r²SCAN run on Ba₃Cu₂Si₄ in C2/m finished: lattice constant a = 12.48 Å, lattice constant b = 4.109 Å, lattice constant c = 8.874 Å, density = 4.757 g/cm³, mean distance to the nearest neighbour = 2.741 Å, β of the conventional cell = 91.62 °
r²SCAN run on NiO₆PtSr₂ in R3̄ finished: lattice constant a = 5.563 Å, lattice constant c = 13.07 Å
r²SCAN run on Au5Sn in R32, Fe substituting for Sn, 1 in 4 finished: lattice constant a = 5.054 Å, lattice constant c = 14.69 Å, mean distance from the doped site to its 12 nearest neighbours = 2.874 Å, change in volume per atom = -1.781 %
r²SCAN run on Hg₄SSe₃ in P3m1 finished: lattice constant a = 4.332 Å, lattice constant c = 14.19 Å
r²SCAN run on Al₅As₆In₂Sb in R3m, Si_{As} (site 3 of 6), 16.7% Si finished: lattice constant a = 4.091 Å, lattice constant c = 72.56 Å, mean distance from the doped site to its 4 nearest neighbours = 2.554 Å, change in volume per atom = -0.748 %
PBEsol run on Ga6AlAsSb6 in R3m finished: lattice constant a = 4.285 Å, lattice constant c = 73.43 Å
r²SCAN run on Ga₇Te₁₀ in R32, Ni_{Ga} (site 1 of 3), 1 in 14 finished: lattice constant a = 14.59 Å, lattice constant c = 17.59 Å, mean distance from the doped site to its 4 nearest neighbours = 2.460 Å, change in volume per atom = -2.555 %
r2SCAN+D3(BJ) run on S₆Se₂Ta₃W in Imm2 finished: lattice constant a = 3.320 Å, lattice constant b = 24.64 Å, lattice constant c = 5.740 Å
r²SCAN run on Ca₃Pd₄Sn₂ in C2/m finished: lattice constant a = 10.36 Å, lattice constant b = 4.535 Å, lattice constant c = 8.767 Å
r²SCAN run on HfPt₄ScSi₂ in Amm2, Ge_{Si} (next to 3 Hf and 6 Pt), 12.5% Ge finished: lattice constant a = 6.926 Å, lattice constant b = 3.789 Å, lattice constant c = 9.738 Å, mean distance from the doped site to its 9 nearest neighbours = 2.636 Å, change in volume per atom = 0.603 %
r²SCAN run on PdCu3N in Pm-3m, Pb substituting for Pd, 1 in 8 finished: lattice constant a = 3.876 Å, mean distance from the doped site to its 12 nearest neighbours = 2.844 Å, change in volume per atom = 2.557 %
PBEsol run on Al₃NiY₃ in P1̄, Co_{Ni}, 1 in 4 finished: lattice constant a = 3.636 Å, lattice constant b = 5.960 Å, lattice constant c = 14.75 Å, mean distance from the doped site to its 8 nearest neighbours = 2.644 Å, change in volume per atom = -0.174 %
r²SCAN run on MgPt6Ga in P4/mmm, Cu substituting for Pt (next to 4 Mg and 8 Pt), 1 in 24 finished: lattice constant a = 3.924 Å, lattice constant c = 7.774 Å, mean distance from the doped site to its 12 nearest neighbours = 2.756 Å, change in volume per atom = -0.502 %
r²SCAN run on HfMoN₃Zr in P6̄m2, Ti_{Zr} (site 1 of 2), 1 in 8 finished: lattice constant a = 3.038 Å, lattice constant c = 16.64 Å, mean distance from the doped site to its 6 nearest neighbours = 2.205 Å, change in volume per atom = -0.900 %
r²SCAN run on Al₃Pt₂ in P3̄m1 finished: lattice constant a = 4.211 Å, lattice constant c = 5.191 Å, density = 9.814 g/cm³, mean distance to the nearest neighbour = 2.512 Å, mean distance from Pt to its 11 nearest neighbours = 2.703 Å; vs observed: a = 4.207, c = 5.173 Å (Ni2Al3 type, powder XRD with LaB6 standard); Al3Pt2 (phase not stated): density 9.862 g/cm³ (phase stable below 1794 K, X-ray)
r²SCAN run on CaAsSe3 in P1, I substituting for Se (site 4 of 6), 1 in 18 finished: lattice constant a = 5.968 Å, lattice constant b = 6.055 Å, lattice constant c = 8.261 Å, change in volume per atom = 1.707 %
r²SCAN run on CuGa₂Ru in P4/mmm finished: lattice constant a = 3.114 Å, lattice constant c = 5.540 Å, density = 9.399 g/cm³, mean distance to the nearest neighbour = 2.599 Å, shortest distance between two atoms = 2.596 Å
PBEsol run on Mg₁₄MnY in P6̄m2 finished: lattice constant a = 6.401 Å, lattice constant c = 10.14 Å
r²SCAN run on GaIn₂Te₃ in P3̄m1 finished: lattice constant a = 4.334 Å, lattice constant c = 10.60 Å
PBEsol run on IrNiO₄, (010) slab, about 12 Å thick ({110} on the underlying tetragonal axes) finished: lattice constant a = 3.055 Å, lattice constant b = 6.159 Å, mean distance to the nearest neighbour = 1.900 Å, height between the outermost atoms = 11.87 Å
r²SCAN run on Al₃MoRu₄ in I4/mmm, Ir_{Ru}, 1 in 16 finished: lattice constant a = 4.260 Å, lattice constant c = 12.04 Å, mean distance from the doped site to its 8 nearest neighbours = 2.627 Å, change in volume per atom = 0.103 %
r²SCAN run on ClF₆K in R3̄ finished: lattice constant a = 7.347 Å, lattice constant c = 7.080 Å, density = 2.838 g/cm³, mean distance to the nearest neighbour = 1.929 Å, shortest distance between two atoms = 1.797 Å
r²SCAN run on Hg3ZnS4 in P-43m finished: lattice constant a = 5.787 Å
r2SCAN+D3(BJ) run on Mo₄S₈Se₂W in Cm finished: lattice constant a = 5.537 Å, lattice constant b = 3.197 Å, lattice constant c = 31.18 Å
r²SCAN run on Sr2ScBiO6 in P21/c, Ti substituting for Sc, 1 in 4 finished: lattice constant a = 5.783 Å, lattice constant b = 5.823 Å, lattice constant c = 10.02 Å, mean distance from the doped site to its 6 nearest neighbours = 1.989 Å, change in volume per atom = -0.067 %
PBEsol run on Ba2AgZn3In4 in C222, Al substituting for In (site 2 of 3), 1 in 12 finished: lattice constant a = 6.608 Å, lattice constant b = 6.622 Å, lattice constant c = 11.30 Å, mean distance from the doped site to its 4 nearest neighbours = 2.685 Å, change in volume per atom = -1.070 %
HSE06 run on F₆MgSn in R3̄ finished: lattice constant a = 5.443 Å, lattice constant c = 13.68 Å, density = 3.647 g/cm³, mean distance to the nearest neighbour = 1.968 Å, shortest distance between two atoms = 1.965 Å; vs observed: a = 5.31, c = 13.58 Å (LiSbF6 type)
r2SCAN+rVV10 run on 1T-HfTe₂ in P3̄m1, Zn_{Hf}, 1 in 9 finished: lattice constant a = 3.968 Å, lattice constant c = 6.688 Å, mean distance from the doped site to its 6 nearest neighbours = 2.870 Å, change in volume per atom = -1.386 %
r²SCAN run on NaO₆Pb₂Sc in R3, In_{Pb} (site 1 of 2), 1 in 6 finished: lattice constant a = 5.570 Å, lattice constant c = 14.78 Å, mean distance from the doped site to its 6 nearest neighbours = 2.177 Å, change in volume per atom = -0.326 %
r²SCAN run on O₆SnSr₄ in R3̄c, Sb_{Sn}, 1 in 4 finished: lattice constant a = 9.922 Å, lattice constant c = 12.07 Å, mean distance from the doped site to its 6 nearest neighbours = 2.158 Å, change in volume per atom = 0.805 %
r²SCAN run on permingeatite (Cu₃SbSe₄) finished: lattice constant a = 5.662 Å, lattice constant c = 11.30 Å; vs observed: a = 5.631, c = 11.23 Å (permingeatite, natural mineral, minor As on Sb site)
r²SCAN run on Pt2CuAl in P4/mmm, Ca substituting for Pt, 1 in 16 finished: lattice constant a = 4.003 Å, lattice constant c = 3.520 Å, mean distance from the doped site to its 12 nearest neighbours = 2.815 Å, change in volume per atom = 2.567 %